DFT results

crystal & space group & system & method & remark & highest optical phonon frequency at Γ [1/cm] & observed \\
\hline
Al2NP & P3m1 & - & r²SCAN & without LO-TO splitting & 664 & - \\
GaS & P-6m2 & +3% biaxial strain in the (0001) plane, other dimensions held & PBE+D3(BJ) & without LO-TO splitting & 339 & unstrained GaS (β, P63/mmc): highest zone-centre phonon = 360.7 cm⁻¹ (298 K, A1g mode, Raman) \\
InAl3As3Sb & Ima2 & - & SevenNet-0 (machine-learned potential) & without LO-TO splitting & 316 & - \\
CaGaGeH & P3m1 & +2% (0001) biaxial strain & PBE & without LO-TO splitting & 1155 & - \\
cubic BaF2 & Fm-3m & -3% biaxial strain in the (110) plane & PBE & without LO-TO splitting & 259 & unstrained BaF2 (fluorite, Fm-3m): highest zone-centre phonon = 240.9 cm⁻¹ (single crystal, 300 K, Raman spectroscopy) \\
B2 AuCd & - & - & PBEsol & without LO-TO splitting & 122 & - \\
B2 CoAl & - & under biaxial strain of +1% in the (110) plane, other dimensions fixed & PBE & without LO-TO splitting & 322 & - \\
BaSrAsI & R3m & - & PET-OMAD-S (machine-learned potential) & without LO-TO splitting & 144 & - \\
CuCoAl2 & Fm-3m & - & PBEsol & without LO-TO splitting & 331 & - \\
TaNbFe4Ga2 & R-3m & - & MACE-MPA-0 (machine-learned potential) & without LO-TO splitting & 249 & - \\
YHf2Zr & Pmm2 & ε_[001] = +2.4%, uniaxial & PBEsol & without LO-TO splitting & 168 & - \\
CsCl-type AuLi & Pm-3m & - & PBEsol & without LO-TO splitting & 363 & - \\
GaAl2PAs2 & P3m1 & - & PBE & without LO-TO splitting & 397 & - \\
BaCaNI & Pmm2 & - & PBEsol & without LO-TO splitting & 419 & - \\
hexagonal diamond Si & P6_3/mmc & +3% (0001) biaxial strain & MACE-MPA-0 (machine-learned potential) & without LO-TO splitting & 400 & unstrained Si (4-layer polytype, P63/mmc): highest zone-centre phonon = 516 cm⁻¹ (powder, Raman at room temperature) \\
HfZr3O8 & C222 & -1.5% biaxial strain in the (100) plane & LDA & without LO-TO splitting & 814 & - \\
KScHf2O6 & I-42m & - & SevenNet-0 (machine-learned potential) & without LO-TO splitting & 797 & - \\
Zn4S3Se & P3m1 & at a pressure of 3 GPa & Stillinger-Weber (force field) & without LO-TO splitting & 480 & - \\
WP & P-6m2 & - & PET-OMat-S (machine-learned potential) & without LO-TO splitting & 390 & - \\
SrGa2 & P6/mmm & ε_[1-100] = -0.8%, uniaxial & PET-OMAD-S (machine-learned potential) & without LO-TO splitting & 228 & - \\
Tl3I2Br & P-6m2 & - & PBE & without LO-TO splitting & 88 & - \\
Pt3CuAl4 & R3 & - & PET-OMat-S (machine-learned potential) & without LO-TO splitting & 341 & - \\
BiTe & Fm-3m & +1.5% (110) biaxial strain & GFN1-xTB (tight binding) & without LO-TO splitting & 158 & BiTe (P-3m1): highest zone-centre phonon = 128 cm⁻¹ (film, Raman at room temperature) \\
Mg4CdHgO6 & P2/m & - & PET-OMat-S (machine-learned potential) & without LO-TO splitting & 542 & - \\
Ag2MnV3O8 & R3m & - & SevenNet-0 (machine-learned potential) & not the ground state; without LO-TO splitting & 588 & - \\
HfZr & P-6m2 & under biaxial strain of -4.5% in the (0001) plane, other dimensions fixed & r²SCAN & without LO-TO splitting & 154 & - \\
In2ZrN2S2 & P-6m2 & - & PET-OMAD-S (machine-learned potential) & without LO-TO splitting & 620 & - \\
TaSbSe5 & I4mm & - & MACE-MPA-0 (machine-learned potential) & without LO-TO splitting & 253 & - \\
Pt6GeSi2 & P-6 & - & PET-OMat-S (machine-learned potential) & without LO-TO splitting & 353 & - \\
HfTaNbN3 & Imm2 & - & PET-OMat-S (machine-learned potential) & without LO-TO splitting & 593 & - \\
TiNi4Al & F-43m & - & MACE-MPA-0 (machine-learned potential) & without LO-TO splitting & 374 & - \\
TiN & Fm-3m & on the lattice of ScN & PET-OMAD-S (machine-learned potential) & without LO-TO splitting & 360 & - \\